Simulation summary

At the WC level, VMnFeZn in F-43m (remark: doubtful) shows a net magnetic moment μ of 0.48 μB per atom.
At the HSE level, MnFe3Ni12 in P4/mmm (+1% uniaxial strain along [110]) shows a net magnetic moment μ of 1.47 μB per atom.
At the GGA-PBEsol level, NaCuMnSe2 in Cm (+1.6% biaxial strain in the (001) plane) shows a net magnetic moment μ of 0.00 μB per atom.
At the LAK level, Pd3FePt4 in P4/mmm, #123 shows a net magnetic moment μ of 0.74 μB per atom.
According to HSEsol, KCo2S2 in I4/mmm, #139 has a net magnetic moment μ of 1.00 μB per atom.
At the LDA level, CoNi3 in P-6m2, #187 (+1.5% (0001) biaxial strain, out-of-plane dimension fixed) shows a net magnetic moment μ of 0.86 μB per atom. Measurements on unstrained CoNi3 (alloy, Fm-3m) find a saturation moment per atom of 0.9625 μB (magnetic induction).
According to HISS, Mn3Pt5 in P2/m, #10 ((001) biaxial strain, ε = -0.5%) has a net magnetic moment μ of 0.00 μB per atom.
At the r²SCANh level, GdAgOSe in P4/nmm, #129 shows a net magnetic moment μ of 1.75 μB per atom.
At the r²SCAN+SOC level, AlB2-type chromium diboride shows a net magnetic moment μ of 0.67 μB per atom.
According to HSE, FePdP in P4/nmm has a net magnetic moment μ of 0.56 μB per atom.
According to GGA-PBEsol, TaWMo4CoIr in Pmm2, #25 has a net magnetic moment μ of 0.13 μB per atom.
At the r²SCAN+rVV10 level, FeSnPb in Ima2, #46 (ferromagnetic (001) planes stacked antiferromagnetically) shows a net magnetic moment μ of 0.00 μB per atom.